Simulation summary

Zr4C3N (11-20) (space group R-3m), 6.6 Å thick film
functional: DFT-LDA
near-Fermi-level density of states (DOS, window half-width ≈ 0.2 eV): 0.366 states/eV per atom

Sn2WNbS8 (space group Cm), sheet, 2-layer
functional: PBE+D3(BJ)
nearest-neighbor distance averaged over all atoms: 2.450 angstrom
thickness excluding van der Waals radii: 9.091 angstrom
average spacing between adjacent layers: 5.783 angstrom

Bi2NiPd (10-10) (space group P-3m1), 11.0 Å thick film
functional: DFT (PBE)
calculated band gap: 0.0 eV

YAlO3 (space group R-3c)
functional: MS2
CBM effective mass: 1.05 mₑ

Mg2KRbF6 (space group P4/mmm), neutral F vacancy (site 1 of 3), 30-site supercell
functional: DFT-LDA
total magnetization of the cell: 0.996 μ_B
maximum site-projected spin moment: 0.503 μ_B

MoWSeTe3 (space group C2/m), sheet, 1L
functional: GLLB-SC
calculated E_g (direct): 1.729 eV

Co3IrRu (110) (space group I4mm), 5.5 Å thick film
functional: DFT (r2SCAN)
magnetic moment: 1.3 Bohr magnetons per atom

titanium(IV) oxide-II
functional: rigid-ion Morse (force field)
average volume per atom: 10 Å^3/atom
observed: TiO2 (P42/mnm): volume 10.39 Å³/atom (300 K, diffraction)